Simulation summary

compound; symmetry; case; method; remark; result; experiment
tetragonal BaTiO3; P4mm; -; HSE06; -; "computed largest eigenvalue gap in the neighborhood of the Fermi level 3.284 eV; computed gap between the highest occupied and lowest unoccupied levels 3.284 eV"; band gap = 3.2 eV
Mn2Co21B6; Fm-3m; -; GGA-PBEsol; -; formation energy -0.20 eV/atom; -
Bi2STeI2; Pm; two-dimensional (2D) nanosheet, thickness of 3 layers; rVV10; -; cleaving energy 0.33 J m⁻²; -
CuZr6Te2; P-62m; (10-10) face, 19.7 Å slab; HSE06; -; computed bandgap energy 0.00 eV; -
Al3Pt2; P-3m1; mercury substitutional on aluminum (6-fold site), 1 out of 18; PET-OMat-S (machine-learned potential); -; substitution energy E_sub 2.30 eV; -
CoNa4O4; P-1; neutral oxygen vacancy (site 3 of 4), pure-element reservoirs, 36-atom supercell; r²SCAN+rVV10; "not the ground state; doubtful: it includes the strain energy of another functional's geometry"; E_f 3.18 eV; -
FeKFCl2; P4/mmm; barium substitutional on potassium, 1 out of 6; r²SCAN+rVV10; doubtful; "total spin moment ms of the cell 0.000 Bohr magnetons; largest local magnetic moment (spin contribution) 3.405 Bohr magnetons"; -
CrSCl; Pmmn; sheet, 2 layers; HSE12; -; ionisation energy 7.67 eV; -
Sn2Zn; I4/mcm; -; optPBE-vdW; -; mean density of states in a window of roughly ±0.4 eV centred on EF 0.442 states/eV per atom; -
ThC (thorium monocarbide); -; slab cut parallel to the (001) plane, thickness ≈ 8 Å, Nb substituted for the outermost Th; HSE12s+SOC; -; work function φ 4.38 eV; -
NbRbCl6; R-3m; (11-20) face, 9.6 Å slab; HSE12s; -; E_vac − E_CBM 4.96 eV; -
NiPt6Co2; Fmmm; neutral platinum vacancy (next to 3 Co, 1 Ni and 8 Pt), pure-element reservoirs, 27-atom supercell; LDA; doubtful: it includes the strain energy of another functional's geometry; E_f 2.20 eV; -
HgTl2GeTe4; I-42m; (100) face, 12.5 Å slab; GGA-PBEsol; -; computed bandgap energy 0.25 eV; -
SnScBa; P4/nmm; (100) face, 5.0 Å slab; r²SCAN+rVV10; -; work function φ 2.73 eV; -
AgPt4; R-3m; neutral platinum vacancy (next to 3 Ag and 9 Pt), silver-rich, 35 atoms/cell; r²SCAN+SOC; doubtful: it includes the strain energy of another functional's geometry; E_f 1.17 eV; -
NiV; P4/nmm; cobalt substitutional on nickel, 1 out of 16; SevenNet-l3i5 (machine-learned potential); -; substitution energy E_sub -0.01 eV; -
TiAl3Cu12; Fmm2; -; EAM (force field); doubtful: it relaxed to a cell whose proportions differ from the given one's by over 8%; "polycrystalline shear wave velocity 1.986 km s⁻¹; Debye temperature from elastic constants 281.1 K"; -
InIr4Y5; P4/mmm; (110) face, 7.1 Å slab; N12; doubtful: it includes the strain energy of another functional's geometry; surface formation energy 1.38 J m⁻²; -
Al2GaAs3; Pmn21; (100) face, 4.0 Å slab; HSE06; -; computed bandgap energy 2.52 eV; -
K2NiF4-type barium orthostannate; -; -; DD-r²SCANH; -; "computed largest eigenvalue gap in the neighborhood of the Fermi level 5.625 eV; computed gap between the highest occupied and lowest unoccupied levels 5.625 eV"; -
Cd2Pb4Te5Se; C2/m; -; r²SCAN; -; average volume per atom 31.8 Å^3/atom; -
AgPt3Ca4; R-3m; (10-10) face, 4.3 Å slab; HSE06; doubtful: it includes the strain energy of another functional's geometry; surface formation energy 0.82 J m⁻²; -
Rh5Nb; Cmmm; (100) face, 5.7 Å slab; r²SCAN; -; surface formation energy 2.82 J m⁻²; -
Ag2RhF8; C2/m; (100) face, 9.6 Å slab; r²SCAN; doubtful: the cells may be in different spin or electronic states, so their differences needn't come from the stated change; magnetic moment per atom 0.22 μB/atom; -